First-principles data

[optB88-vdW] ReSTe [R3m] (remark: without LO-TO splitting): maximum zone-center phonon frequency (no LO-TO splitting) = 362 cm-1
[DFT-PBEsol] GeMoO₅ [No. 31]: D(E) averaged from about 0.4 eV below to about 0.4 eV above EF = 0.148 states/eV per atom
[SevenNet-l3i5+D3(BJ) (machine-learned potential)] Ga₂O₃ [No. 160]: V/N = 10.4 Å^3/atom; vs measured: Ga2O3 (C2/m): volume 10.44 Å³/atom (273 K, diffraction)
[DFT-HSE06] WMoSe2Te2 [P3m1], +3% biaxial strain in the (0001) plane: computed bandgap = 0.66 eV
[GW (G₀W₀@PBE)] PbTiO3 [Amm2], on the lattice of BaTiO3: computed bandgap = 3.80 eV
[DFT-PBEsol] NiWMo₂ [No. 35]: V/N = 14.2 Å^3/atom
[MACE-MPA-0 (machine-learned potential)] CoAg [P-6m2]: bulk modulus = 135 GPa
[DFT-r2SCAN] wurtzite InN: V/N = 15.6 Å^3/atom; vs measured: volume 15.39 Å³/atom (diffraction)
[SevenNet-l3i5 (machine-learned potential)] Ca2FeI6 [Fm-3m]: V/N = 34.0 Å^3/atom
[DFT-PBEsol] Ta2Fe3Ga [P63/mmc]: D(E) averaged from about 0.4 eV below to about 0.4 eV above EF = 0.844 states/eV per atom, electron spin polarization in an energy window around EF = 14.41 %, maximum atom-resolved spin moment = 1.590 μB
[DFT-PBEsol] MgZnO₂ [No. 99], uniaxial strain ε = +1.5% along [001]: V/N = 9.6 Å^3/atom
[PBE+D3(BJ)] cubic perovskite LaAlO₃: computed bandgap = 3.35 eV; vs measured: LaAlO3 (amorphous): band gap 5.6 eV
[PBE0] LiBiV4O12 [P-1], at 5 GPa: computed bandgap = 3.17 eV
[rSCAN] YCl, atomically thin sheet, biaxial in-plane strain ε = -1.2%: D(E) averaged from about 0.2 eV below to about 0.2 eV above EF = 1.688 states/eV per atom, elastic strain energy = 2.165 meV atom⁻¹, average in-plane stress σ2D (+ tensile, − compressive) = -0.877 N/m
[rVV10] GeBi₄Te₇ [No. 164], pressure: 6 GPa: frequency of the lowest Γ-point optical mode (negative values denote imaginary frequencies) = 26.35 cm-1
[DFT-PBE] B31 NiSi, -1% biaxial strain parallel to (001): d_max from Si to its first coordination shell = 2.650 Å, strain component in the direction normal to (001) = 1.035 %